Simulation summary

When Ba5V5O14 in P-3m1 (at 4 GPa) is calculated with r²SCAN, the unit-cell parameter a is 5.699 angstrom, the c-axis length is 11.93 angstrom, the calculated density is 5.766 g cm⁻³, the mean nearest-neighbor separation is 2.025 angstrom, the shortest V nearest-neighbour distance is 1.702 angstrom and the longest V bond length in the first coordination shell is 2.043 angstrom. Experiment gives Ba5V5O14 (P-3m1) at ambient pressure a = 5.78, c = 11.897 Å (powder, Guinier XRD).

When Mo₂V₃W₆ in C2/m is calculated with r²SCAN, the unit-cell parameter a is 27.98 angstrom, the length of lattice vector b is 4.392 angstrom, the c-axis length is 2.715 angstrom, the calculated density is 14.44 g cm⁻³, the mean nearest-neighbor separation is 2.675 angstrom and the angle between the a and c axes of the conventional cell is 93.68 degrees.

When F₄Ge in I4̄3m is calculated with HSE06+D3 (remark: doubtful: two programs disagree under rev-vdW-DF2), the unit-cell parameter a is 5.476 angstrom, the mean nearest-neighbor separation is 1.690 angstrom, the shortest Ge nearest-neighbour distance is 1.690 angstrom and the longest Ge bond length in the first coordination shell is 1.690 angstrom. When it is measured, a = 5.485 Å (cubic, 213 K).

We ran r2SCAN+D3(BJ) on ordered HfPtS₁.₅Se₂.₅ in P3m1 (at 8 GPa) and found that its unit-cell parameter a is 3.594 angstrom, its c-axis length is 20.87 angstrom, its calculated density is 8.809 g cm⁻³, its mean nearest-neighbor separation is 2.490 angstrom, its shortest Pt nearest-neighbour distance is 2.389 angstrom and its longest Pt bond length in the first coordination shell is 2.467 angstrom.

We ran r²SCAN on Ir5Pt in Cmmm and found that its unit-cell parameter a is 3.863 angstrom, its length of lattice vector b is 11.63 angstrom, its c-axis length is 3.864 angstrom, its calculated density is 22.12 g cm⁻³ and its mean nearest-neighbor separation is 2.697 angstrom.

We ran HSE on wurtzite-stannite CdCu₂GeS₄ (+0.5% biaxial strain in the (010) plane) and found that its unit-cell parameter a is 7.775 angstrom, its length of lattice vector b is 6.549 angstrom, its c-axis length is 6.348 angstrom, its calculated density is 4.525 g cm⁻³, its mean nearest-neighbor separation is 2.293 angstrom and its shortest S nearest-neighbour distance is 2.231 angstrom. Measurements on CdCu2GeS4 (orthorhombic wurtzite-like, Pmn21) find a = 7.702, b = 6.549, c = 6.293 Å (diffraction, on the paper's own axes). Measurements on unstrained CdCu2GeS4 (orthorhombic, Pmn21) find a density of 4.6 g/cm³ (from X-ray cell).

We ran r²SCAN on AlGa₄In₂Sb₇ in R3m and found that its unit-cell parameter a is 4.430 angstrom, its c-axis length is 76.00 angstrom, its calculated density is 5.353 g cm⁻³, its mean nearest-neighbor separation is 2.681 angstrom, its shortest In nearest-neighbour distance is 2.770 angstrom and its longest In bond length in the first coordination shell is 2.832 angstrom.

We ran r²SCAN on ordered YTe₀.₅S₀.₅ in P6₃/mmc and found that its unit-cell parameter a is 4.055 angstrom, its c-axis length is 13.99 angstrom, its calculated density is 5.625 g cm⁻³, its mean nearest-neighbor separation is 2.839 angstrom and its shortest interatomic distance involving Y is 2.746 angstrom.

When Ag₂CoY₈ in C2/m (-0.75% uniaxial strain along [001]) is calculated with r²SCAN, the unit-cell parameter a is 17.49 angstrom, the length of lattice vector b is 5.252 angstrom, the c-axis length is 6.728 angstrom, the calculated density is 5.559 g cm⁻³, the mean nearest-neighbor separation is 2.855 angstrom and the shortest Ag nearest-neighbour distance is 2.866 angstrom.

When C18H12N2S2 in C2 is calculated with r2SCAN+D3(BJ), the unit-cell parameter a is 16.21 angstrom, the length of lattice vector b is 6.868 angstrom, the c-axis length is 6.941 angstrom, the calculated density is 1.462 g cm⁻³, the mean nearest-neighbor separation is 1.185 angstrom and the angle between the a and c axes of the conventional cell is 109.7 degrees.

We ran HSE on Mg2LaTaO6 in R-3 (+1% uniaxial strain along [11-20]) and found that its unit-cell parameter a is 5.566 angstrom, its c-axis length is 14.28 angstrom, its calculated density is 6.000 g cm⁻³, its mean nearest-neighbor separation is 2.041 angstrom, its shortest Ta nearest-neighbour distance is 1.995 angstrom and its longest Ta bond length in the first coordination shell is 1.999 angstrom.

When Au6Mn5 in Immm is calculated with GGA-PBEsol, the unit-cell parameter a is 4.336 angstrom, the length of lattice vector b is 6.397 angstrom, the c-axis length is 12.71 angstrom, the calculated density is 13.72 g cm⁻³, the mean nearest-neighbor separation is 2.656 angstrom and the shortest Au nearest-neighbour distance is 2.602 angstrom.

When CoPd₂Zn in P4mm (+1.5% biaxial strain in the (001) plane) is calculated with GGA-PBEsol, the unit-cell parameter a is 2.774 angstrom, the c-axis length is 6.871 angstrom, the calculated density is 10.59 g cm⁻³, the mean nearest-neighbor separation is 2.543 angstrom, the shortest Pd nearest-neighbour distance is 2.538 angstrom and the longest Pd bond length in the first coordination shell is 2.787 angstrom.

When CuO₃Sn₂ in P4mm (+1.5% uniaxial strain along [110]) is calculated with r2SCAN+D3(BJ), the unit-cell parameter a is 3.827 angstrom, the c-axis length is 13.13 angstrom, the calculated density is 6.026 g cm⁻³, the mean nearest-neighbor separation is 2.085 angstrom, the shortest Sn nearest-neighbour distance is 2.203 angstrom and the longest Sn bond length in the first coordination shell is 2.244 angstrom.

We ran HSE06+D3 on C₁₇H₁₅NO₄ in P1 and found that its unit-cell parameter a is 6.178 angstrom, its length of lattice vector b is 7.642 angstrom, its c-axis length is 8.021 angstrom, its calculated density is 1.405 g cm⁻³, its mean nearest-neighbor separation is 1.122 angstrom and its shortest O nearest-neighbour distance is 0.974 angstrom. Measurements on it find a = 6.472, b = 7.728, c = 7.996 Å (single crystal, 293.15 K, single-crystal X-ray diffraction, on the paper's own axes).

When Au₂FeIn in Pmmm (-1.5% uniaxial strain along [100]) is calculated with GGA-PBEsol, the unit-cell parameter a is 3.932 angstrom, the length of lattice vector b is 4.080 angstrom, the c-axis length is 4.119 angstrom, the calculated density is 14.19 g cm⁻³, the mean nearest-neighbor separation is 2.833 angstrom and the shortest Au nearest-neighbour distance is 2.833 angstrom.

We ran HSE on Ag₂BaGeSSe₃ in Cm (-1.5% uniaxial strain along [100]) and found that its unit-cell parameter a is 8.303 angstrom, its length of lattice vector b is 10.08 angstrom, its c-axis length is 6.470 angstrom, its calculated density is 5.516 g cm⁻³, its mean nearest-neighbor separation is 2.512 angstrom and its shortest Ge nearest-neighbour distance is 2.213 angstrom.

We ran HSE on Ag₂AlF₆Na in Fm3̄m (at 3 GPa) and found that its unit-cell parameter a is 7.887 angstrom, its calculated density is 5.141 g cm⁻³, its mean nearest-neighbor separation is 2.030 angstrom, its shortest F nearest-neighbour distance is 1.795 angstrom, its longest F bond length in the first coordination shell is 1.795 angstrom and its (V − V0)/V0 is -4.203 %.

When Al₆CuNi₃ in P3m1 is calculated with r²SCAN, the unit-cell parameter a is 4.033 angstrom, the c-axis length is 9.745 angstrom, the calculated density is 4.856 g cm⁻³ and the mean nearest-neighbor separation is 2.409 angstrom.

When C4H3F2N in Pbca (at 3 GPa) is calculated with r2SCAN+D3(BJ), the unit-cell parameter a is 5.327 angstrom, the length of lattice vector b is 10.61 angstrom, the c-axis length is 12.24 angstrom, the calculated density is 1.979 g cm⁻³ and the mean nearest-neighbor separation is 1.167 angstrom. As measured, C4H3F2N (Pbca) has a = 5.551, b = 11.017, c = 13.597 Å (120 K, diffraction, on the paper's own axes).

We ran HSE on ordered Ga₀.₅Al₀.₅Se in I4/mcm (+1.5% biaxial strain in the (001) plane) and found that its unit-cell parameter a is 7.932 angstrom, its c-axis length is 6.179 angstrom, its calculated density is 4.351 g cm⁻³, its mean nearest-neighbor separation is 2.575 angstrom, its shortest Al nearest-neighbour distance is 2.403 angstrom and its longest Al bond length in the first coordination shell is 2.403 angstrom.

We ran r²SCAN on Sr2CaIrO6 in P21/c (remark: not the ground state) and found that its unit-cell parameter a is 5.751 angstrom, its length of lattice vector b is 5.856 angstrom, its c-axis length is 9.968 angstrom, its calculated density is 6.074 g cm⁻³, its mean nearest-neighbor separation is 2.082 angstrom and its angle between the a and c axes of the conventional cell is 124.9 degrees.

We ran r2SCAN+D3(BJ) on C₄H₅NO₄S in P1̄ and found that its unit-cell parameter a is 6.192 angstrom, its length of lattice vector b is 7.392 angstrom, its c-axis length is 7.623 angstrom, its calculated density is 1.837 g cm⁻³, its mean nearest-neighbor separation is 1.205 angstrom and its shortest H nearest-neighbour distance is 1.050 angstrom. Experimentally, it has a = 6.331, b = 7.472, c = 7.715 Å (150 K, X-ray diffraction, on the paper's own axes).

We ran GGA-PBEsol on O₃SrTi in I4/m (+1% biaxial strain in the (001) plane) and found that its unit-cell parameter a is 12.33 angstrom, its c-axis length is 3.701 angstrom, its calculated density is 4.330 g cm⁻³, its mean nearest-neighbor separation is 1.935 angstrom, its shortest Ti nearest-neighbour distance is 1.794 angstrom and its longest Ti bond length in the first coordination shell is 1.928 angstrom. When unstrained O3SrTi (isometric, Pm-3m) is measured, the density is 5.13 g/cm³ (single crystal).

We ran GGA-PBEsol on B₈Fe₇Mn in Cm and found that its unit-cell parameter a is 7.951 angstrom, its length of lattice vector b is 5.894 angstrom, its c-axis length is 5.312 angstrom, its calculated density is 7.102 g cm⁻³, its mean nearest-neighbor separation is 1.954 angstrom and its angle between the a and c axes of the conventional cell is 90.02 degrees.

We ran GGA-PBEsol on Co₂Fe₂MnPd in P4mm and found that its unit-cell parameter a is 2.770 angstrom, its c-axis length is 9.366 angstrom, its calculated density is 9.033 g cm⁻³ and its mean nearest-neighbor separation is 2.462 angstrom.

We ran rev-vdW-DF2 on H₂MnO₂ in C2/m (-1% biaxial strain in the (001) plane) and found that its unit-cell parameter a is 5.664 angstrom, its length of lattice vector b is 3.284 angstrom, its c-axis length is 4.661 angstrom, its calculated density is 3.407 g cm⁻³, its mean nearest-neighbor separation is 1.220 angstrom and its shortest H nearest-neighbour distance is 0.980 angstrom. In experiments on unstrained H2MnO2 (P-3m1), the density is 3.26 g/cm³.

We ran r2SCAN+rVV10 on MoS₄Se₄Sn₃ in Pm and found that its unit-cell parameter a is 6.565 angstrom, its length of lattice vector b is 3.652 angstrom, its c-axis length is 12.10 angstrom, its calculated density is 5.130 g cm⁻³, its mean nearest-neighbor separation is 2.544 angstrom and its angle between the a and c axes of the conventional cell is 90.72 degrees.

When 1T'-TaTe2 in C2/m (at 6 GPa) is calculated with r2SCAN+D3(BJ), the unit-cell parameter a is 14.10 angstrom, the length of lattice vector b is 3.571 angstrom, the c-axis length is 9.029 angstrom, the calculated density is 10.12 g cm⁻³, the mean nearest-neighbor separation is 2.707 angstrom and the shortest Ta nearest-neighbour distance is 2.641 angstrom. Measurements on TaTe2 (C2/m) find a = 14.76, b = 3.63, c = 9.32 Å (X-ray diffraction at room temperature, on the paper's own axes). Measurements on TaTe2 (C2/m) at ambient pressure find a density of 9.4 g/cm³.

When C₅H₇N₃O₃ in P2₁/c (at 4 GPa) is calculated with r2SCAN+D3(BJ), the unit-cell parameter a is 3.577 angstrom, the c-axis length is 10.62 angstrom, the calculated density is 1.876 g cm⁻³, the mean nearest-neighbor separation is 1.175 angstrom, the shortest H nearest-neighbour distance is 1.079 angstrom and the longest H bond length in the first coordination shell is 1.086 angstrom.

When Ge₃Y₅ in P6₃/mcm (at 6 GPa) is calculated with r²SCAN, the unit-cell parameter a is 8.331 angstrom, the c-axis length is 6.235 angstrom, the calculated density is 5.870 g cm⁻³, the mean nearest-neighbor separation is 2.898 angstrom, the shortest Ge nearest-neighbour distance is 2.865 angstrom and the longest Ge bond length in the first coordination shell is 3.586 angstrom. Measurements on Ge3Y5 (hexagonal, P63/mcm) at ambient pressure find a = 8.47, c = 6.35 Å and a density of 5.4 g/cm³.

We ran GGA-PBEsol on CoNb₂ in P3̄m1 (-2% biaxial strain in the (0001) plane) and found that its unit-cell parameter a is 4.310 angstrom, its c-axis length is 5.501 angstrom, its calculated density is 9.184 g cm⁻³, its mean nearest-neighbor separation is 2.647 angstrom, its shortest Nb nearest-neighbour distance is 2.641 angstrom and its longest Nb bond length in the first coordination shell is 3.153 angstrom.